Computed values

When Ti2S3O (Amm2, #38) (-0.8% uniaxial strain along [010]) is calculated with PET-OMat-S (machine-learned potential), the volume is 16.9 Å³/atom. When Hf3ZrO8 (P1, #1) is calculated with PBE, the volume is 11.5 Å³/atom. We ran SCAN on L12 TaIr3 (+0.75% biaxial strain in the (001) plane) and found that its volume is 14.4 Å³/atom. In experiments on unstrained TaIr3 (Pm-3m), the volume is 14.67 Å³/atom (diffraction). We ran r2SCAN+D3(BJ) on TaOCl3 (P42/mnm, #136) (at 1.5 GPa) and found that its volume is 21.2 Å³/atom. We ran PBEsol on NbW2PdSi5 (Cm, #8) and found that its volume is 14.1 Å³/atom. We ran PBE on Se (C2/m, #12) (at 3 GPa) and found that its volume is 22.0 Å³/atom. As measured, Se (P21/c) at ambient pressure has a volume of 29.25 Å³/atom (150 K, diffraction). We ran PET-OMAD-S+D3(BJ) (machine-learned potential) on Rb2SnGeBr6 (P4/mmm) and found that its volume is 33.6 Å³/atom. We ran PBE on Ba2SbVO6 (P4/mmm, #123) (spins alternating (001) planes) and found that its volume is 13.9 Å³/atom. We ran LDA on Hf4AlGeC2 (P-6m2, #187) and found that its volume is 15.6 Å³/atom. We ran MACE-MPA-0 (machine-learned potential) on CdZnSi2O6 (R3, #146) and found that its volume is 10.7 Å³/atom. When CdZnSn2O6 (R3) is calculated with PBE, the volume is 12.6 Å³/atom. We ran MACE-MPA-0 (machine-learned potential) on SmPtGa3 (I-4m2, #119) and found that its volume is 18.8 Å³/atom. We ran TPSS on K2ZrWO6 (P4/mmm, #123) and found that its volume is 13.5 Å³/atom. When Zn6SSe4Te (P3m1, #156) is calculated with Stillinger-Weber (force field), the volume is 23.4 Å³/atom. When AlBN2 (P3m1, #156) (at 4 GPa) is calculated with PET-OMat-S+D3(BJ) (machine-learned potential), the volume is 8.1 Å³/atom. When Ca7MnPt2O12 (R32, #155) is calculated with PBE+U, the volume is 12.9 Å³/atom. When V2TaTiC4 (P2/c) (+1.5% biaxial strain in the (100) plane) is calculated with GFN1-xTB (tight binding) (remark: doubtful: it relaxed to a cell whose proportions differ from the given one's by over 8%), the volume is 8.4 Å³/atom. We ran SevenNet-0+D3(BJ) (machine-learned potential) on AuBiAsI (R3m, #160) and found that its volume is 33.4 Å³/atom. We ran PBE+D3(BJ) on BaSb2 (Pa-3, #205) and found that its volume is 44.4 Å³/atom. As measured, BaSb2 (P21/m) has a volume of 35.13 Å³/atom (diffraction). We ran GFN1-xTB (tight binding) on WZrS3Se (P3m1) (remark: doubtful: it relaxed to a cell whose proportions differ from the given one's by over 8%) and found that its volume is 19.6 Å³/atom. When MnFeNi (I4mm) (-1.5% biaxial strain in the (001) plane) is calculated with MEAM (force field), the volume is 11.6 Å³/atom. When Y3Ga2Al3N8 (Pm, #6) is calculated with PBEsol, the volume is 13.1 Å³/atom. We ran PET-OMat-S (machine-learned potential) on GaAl3P2As2 (Pm, #6) (+2% biaxial strain in the (001) plane) and found that its volume is 22.8 Å³/atom. When La2PtAlSn2 (Imm2, #44) (+0.8% biaxial strain in the (001) plane) is calculated with SevenNet-l3i5 (machine-learned potential), the volume is 27.0 Å³/atom. We ran PBE+D3(BJ) on MgZnNBr (R3m) (at 1 GPa) and found that its volume is 14.6 Å³/atom. We ran PBEsol on TiHfCN (P4/mmm, #123) and found that its volume is 10.8 Å³/atom. We ran PBEsol on CoNiSi4 (P4/mmm, #123) (+3% biaxial strain in the (001) plane) and found that its volume is 13.0 Å³/atom. We ran PET-OMAD-S (machine-learned potential) on YScSi2O7 (C2, #5) (+1% biaxial strain in the (001) plane) and found that its volume is 12.2 Å³/atom. When high quartz (SiO2) (-1% biaxial strain in the (10-10) plane) is calculated with SCAN, the volume is 13.5 Å³/atom. Experimentally, unstrained SiO2 (P6222) has a volume of 13.23 Å³/atom (diffraction). We ran LDA on Mn6GaAgN2 (Fm-3m, #225) and found that its volume is 10.2 Å³/atom. We ran r2SCAN+rVV10 on Nb2S5 (P2/m) (at 3 GPa) and found that its volume is 23.5 Å³/atom. When SnGe2Te3 (P-3m1, #164) is calculated with PET-MAD-S 1.6 (machine-learned potential), the volume is 28.5 Å³/atom.